According to PBEsol+DMFT, the point defect C(S)[0] in ZnV4C2S (#187) (32-atom simulation cell) has a largest paramagnetic-state d-shell local moment at long times of 0.145 Bohr magnetons and a maximum equal-time d-shell moment of 1.813 Bohr magnetons.
At the DD-RSH-CAM level, a substitutional vanadium impurity at the Zn site in ilmenite-type zinc metastannate (25% V doping) (remark: doubtful: the step to a band edge, which was taken from another method's bands, may not hold here) shows a calculated maximum gap around the Fermi energy of 2.958 eV. Experimentally, undoped ZnSnO3 (R-3) has an optical gap of 3.7 eV (at an unstated temperature, by optical absorption).